Computed values

With PBE, we obtain for GaScInN3 (I4mm) (remark: doubtful) an electron effective mass m* of 0.13 m₀. With HSE06, we obtain for hexagonal lanthanum chloride (-4.5% biaxial strain in the (0001) plane, other dimensions held) a theoretical direct gap E<sub>g</sub>,dir of 5.722 eV. In the lab, unstrained LaCl3 (P63/m) shows a band gap of 7.0 eV. With PET-OMat-S (machine-learned potential), we obtain for rock-salt PbSe (Fm-3m) (+3% uniaxial strain along [001]) a volume of 30.7 A^3/atom. Experiment gives unstrained PbSe (Fm-3m) a volume of 28.71 Å³/atom (diffraction). With PBEsol, we obtain for C2 Ta1 Ti1 (P4/mmm, no. 123) (on the lattice of ZrTaC2) an average nearest-neighbor distance of 2.263 Å and a mean bond length between the Ti site and its 6 nearest neighbours of 2.272 Å. With r2SCAN, we obtain for α-GeTe (R3m) (-1% biaxial strain in the (0001) plane) a theoretical bandgap energy of 0.55 eV. As measured, unstrained GeTe (distorted rock salt, R3m) has a band gap of 0.6 eV. Calculations on rock-salt SrO (Fm-3m) (+2.25% biaxial strain in the (001) plane) with PET-OMAD-S (machine-learned potential) yield a volume of 17.4 A^3/atom. Measurements on unstrained SrO (Fm-3m) find a volume of 14.99 Å³/atom (diffraction). Calculations on MoP (P-6m2) (at 6 GPa) with PBEsol yield a D(E) averaged from about 0.2 eV below to about 0.2 eV above E<sub>F</sub> of 0.365 states/eV per atom, a Fermi velocity averaged over the Fermi surface of 6.552 10⁵ m/s, a free-carrier plasma energy averaged over all directions of 5.698 eV, a bare in-plane plasma frequency ω<sub>p</sub>,ab of 5.388 eV, an ω<sub>p</sub> ∥ c of 6.271 eV and a (ρλ)_avg over directions of 10.87 10⁻¹⁶ Ω m². Calculations on boron nitride (P-6m2, no. 187) (at 6 GPa) with rev-vdW-DF2 yield a theoretical bandgap energy of 4.13 eV. Experiment gives BN (P-6m2) at ambient pressure an optical gap of 6.04 eV (deep-UV cryogenic micro-photoluminescence of the exciton). Calculations on TaNbC (P3m1) with PBE (remark: doubtful) yield a Fermi velocity averaged over the Fermi surface of 3.249 10⁵ m/s. With PBEsol, we obtain for aluminum nitride (+4.5% biaxial strain in the (0001) plane) a longitudinal wave velocity of the polycrystalline aggregate of 9.780 km/s, a polycrystalline shear wave velocity of 5.894 km/s and an elastic-constant Debye temperature T<sub>D</sub> of 870.5 K. In the lab, unstrained AlN (P63mc) shows a longitudinal speed of sound of 10.92 km/s (single crystal, average of measured single-crystal elastic constants) and a transverse speed of sound of 6.396 km/s (single crystal, average of measured single-crystal elastic constants). In the lab, unstrained AlN (wurtzite, P63mc) shows a Debye temperature of 950 K (0 K, calorimetric). With PBE, we obtain for D022 vanadium trialuminide (+1.5% uniaxial strain along [110]) a Fermi velocity averaged over the Fermi surface of 2.103 10⁵ m/s. With PET-OMAD-S (machine-learned potential), we obtain for delafossite ScCuO<sub>2</sub> (R-3m, no. 166) an elastic modulus C<sub>44</sub> of 7.02 GPa, a Poisson's ratio (Voigt–Reuss–Hill average) of 0.396, a longitudinal wave velocity of the polycrystalline aggregate of 6.317 km/s, a polycrystalline shear wave velocity of 2.623 km/s and an elastic-constant Debye temperature T<sub>D</sub> of 380.1 K. With PBEsol, we obtain for HfTa3B8 (P6/mmm) a volume of 9.2 A^3/atom. Calculations on S2 Tl1 Y1 (R-3m, no. 166) (on the lattice of KYS2) with rVV10 yield a hole conductivity effective mass (directional harmonic mean) of 0.320 m₀. With LDA, we obtain for C1 Sc3 Zn1 (Pm-3m, no. 221) a theoretical bandgap energy of 0.00 eV. Calculations on antifluorite potassium sulphide (at 6 GPa) with GW (G0W0 from PBE) yield a theoretical direct gap E<sub>g</sub>,dir of 5.194 eV. Calculations on Ti3Ru2Al (P4/mmm) with PET-OMat-S (machine-learned potential) yield a volume of 15.1 A^3/atom. Calculations on NaCl-type tin arsenide with PBE yield a bulk modulus of 65 GPa. Calculations on cubic strontium chloride (-1.5% uniaxial strain along [111]) with r2SCAN yield a strain-induced change in total energy of 0.649 meV/atom and an applied uniaxial stress (σ > 0 for tension) of -0.445 GPa. Calculations on fluorite-type strontium fluoride with LDA yield a volume of 15.2 A^3/atom. When it is measured, the volume is 15.54 Å³/atom (diffraction). Calculations on C2 Hf2 N1 Ti1 (P3m1, no. 156) with LDA yield a theoretical bandgap energy of 0.00 eV. With LDA, we obtain for Ag1 Al1 Co2 (P4/mmm, no. 123) a volume of 12.2 A^3/atom. Calculations on C (Fd-3m) (at 8 GPa) with HSE06@PBE yield a theoretical bandgap energy of 5.34 eV. When C (diamond, Fd-3m) at ambient pressure is measured, the band gap is 5.4 eV (0 K). Calculations on wurtzite magnesium sulfide with PBEsol yield a crystal density of 2.077 g/cm³, an average nearest-neighbor distance of 2.445 Å, a unit-cell edge length a of 4.027 Å, a c of 6.417 Å and a mean bond length between the Mg site and its 4 nearest neighbours of 2.447 Å. Measurements on MgS (cubic, Fm-3m) find a density of 2.68 g/cm³ (298 K).